{"compound": "MoS2Se2Ti", "space_group": "P-6m2, hexagonal", "system": "(0001)-plane biaxial strain: -3%, cell clamped out of plane", "method": "PBE+D3(BJ)", "calculated band gap [eV]": 0.00}
{"compound": "CdSe2Zn", "space_group": "P3m1, trigonal", "system": "using the CdZnS2 cell parameters", "method": "PBE+D3(BJ)", "calculated band gap [eV]": 1.29, "measured": "unstrained CdSe2Zn (alloy, F-43m): band gap = 2.1 eV (experimental value quoted from Adachi's 2009 compilation)"}
{"compound": "C2TiZr", "space_group": "R-3m, rhombohedral", "method": "r2SCAN meta-GGA", "calculated band gap [eV]": 0.00}
{"compound": "BaHgAsF", "space_group": "P4/nmm", "method": "WC", "calculated band gap [eV]": 0.00}
{"compound": "NbO6RuSr2", "space_group": "P4/mmm, tetragonal", "system": "external pressure of 4.5 GPa", "method": "vdW-DF-C09", "calculated band gap [eV]": 0.00}
{"compound": "Fe2Ni", "space_group": "Cmme", "method": "rSCAN", "calculated band gap [eV]": 0.00}
{"compound": "HgLaNiSi", "space_group": "Cmmm, orthorhombic", "system": "(001) plane strained biaxially by -1%", "method": "revPBE", "calculated band gap [eV]": 0.00}
{"compound": "CuO2Rb3", "space_group": "P21/c, monoclinic", "system": "+6.75% [100]/[010] shear strain", "method": "GGA-PBEsol", "calculated band gap [eV]": 1.49}